DFT results

tetragonal Sc₂In₃ (P4/m, tetragonal); PET-OMAD-S (machine-learned potential); volume: 22 Å^3/atom
tetragonal YAg₈ (I4/mmm, tetragonal); r²SCAN-L; theoretical electronic band gap: 0.0 eV
tetragonal RhCo₂Pt (I4̄m2, tetragonal), (100) surface plane, 7.4 Å film; optB88-vdW; electronic DOS in a window of about ±0.2 eV centered on the Fermi energy: 1.510 states/eV per atom; near-EF spin polarization: -46.49 %; largest local magnetic moment (spin contribution): 1.918 Bohr magnetons
Al8C3N4 (R-3m), Sn substituting for Al (next to 1 C and 3 N), 1 in 24; r²SCAN; electronic DOS in a window of about ±0.4 eV centered on the Fermi energy: 0.041 states/eV per atom
TaPt (Pmma), (100) surface, 11.5 Å film; r²SCAN; surface energy γ: 2.4 J/m^2
Zn4SSe3 (P-4m2), Cd substituting for Zn (next to 4 Se), 1 in 16; r²SCAN; substitutional energy: 0.3 eV
monoclinic magnesium tungstate, phosphorus substitutional on oxygen (PO) (next to 1 W), 1 in 16; HLE17; theoretical largest eigenvalue gap in the neighborhood of the Fermi level: 1.039 eV; theoretical occupied-unoccupied gap: 1.039 eV [experiment: undoped MgWO4 (wolframite, monoclinic, P2/c): band gap = 4.06 eV]
ScGe2 (Fddd); r²SCAN; theoretical electronic band gap: 0.0 eV [experiment: ScGe2 (Cmcm): band gap = 0 eV (a metal, no gap)]